Calculated properties

compound; symmetry; case; functional; remark; result; expt.
Cr2Pd6Ni; Fmmm; -; DFT (PBEsol); not the ground state; "lattice constant a 3.850 Å; lattice constant b 11.05 Å; lattice constant c 11.57 Å; density 10.81 g/cm³; mean distance to the nearest neighbour 2.565 Å; shortest distance between two atoms 2.537 Å"; -
PdTe2; Pa-3; Cl substituting for Te, 1 in 16; r2SCAN meta-GGA; -; "lattice constant a 6.648 Å; mean distance from the doped site to its 4 nearest neighbours 2.897 Å; change in volume per atom -0.243 %"; -
Co2Pt2Ni3; I4/mmm; -; r2SCAN meta-GGA; -; "lattice constant a 2.645 Å; lattice constant c 24.29 Å; density 13.37 g/cm³; mean distance to the nearest neighbour 2.490 Å; shortest distance between two atoms 2.429 Å"; -
FePO4; C2221; aluminum substitutional on iron, 1 in 4; HSE06 hybrid DFT; not the ground state; "lattice constant a 7.382 Å; lattice constant b 7.404 Å; lattice constant c 7.298 Å; mean distance from the doped site to its 4 nearest neighbours 1.736 Å; change in volume per atom -1.732 %"; -
Sn3GeSSe7; Cm; -; HSE06+D3; -; "lattice constant a 14.14 Å; lattice constant b 3.739 Å; lattice constant c 12.93 Å; density 5.522 g/cm³; mean distance to the nearest neighbour 2.600 Å; β of the conventional cell 116.9 °"; -
antiperovskite Ca3SnO; Pm-3m; indium substitutional on calcium, 1 in 21; r2SCAN meta-GGA; -; "lattice constant a 4.822 Å; mean distance from the doped site to its 2 nearest neighbours 2.621 Å; change in volume per atom 0.281 %"; -
CsNO2; P3121; -; r2SCAN meta-GGA; -; "lattice constant a 5.930 Å; lattice constant c 7.909 Å"; a = 5.867, c = 7.83 Å (neutron powder diffraction)
CaAgTaS4; Cmcm; antimony substitutional on calcium, 1 in 4; r2SCAN meta-GGA; -; "lattice constant a 7.643 Å; lattice constant b 11.50 Å; lattice constant c 8.049 Å; mean distance from the doped site to its 6 nearest neighbours 2.835 Å; change in volume per atom 0.074 %"; -
CrPd6Zn; Pmmm; nickel substitutional on palladium (next to 2 Cr, 8 Pd and 2 Zn), 1 in 24; DFT (PBEsol); -; "lattice constant a 3.815 Å; lattice constant b 3.851 Å; lattice constant c 7.646 Å; mean distance from the doped site to its 12 nearest neighbours 2.666 Å; change in volume per atom -0.911 %"; -
RhPd3; I4/mmm; Pt substituting for Pd (site 1 of 2), 1 in 24; r2SCAN meta-GGA; -; "lattice constant a 3.873 Å; lattice constant c 7.870 Å; mean distance from the doped site to its 12 nearest neighbours 2.752 Å; change in volume per atom 0.021 %"; -
Hf3Zr5N8; P3m1; tantalum substitutional on zirconium (site 2 of 5), 6.67% Ta; r2SCAN meta-GGA; -; "lattice constant a 3.161 Å; lattice constant c 21.86 Å; mean distance from the doped site to its 6 nearest neighbours 2.230 Å; change in volume per atom -0.608 %"; -
MgCu4Bi; F-43m; -; r2SCAN meta-GGA; -; lattice constant a 7.161 Å; -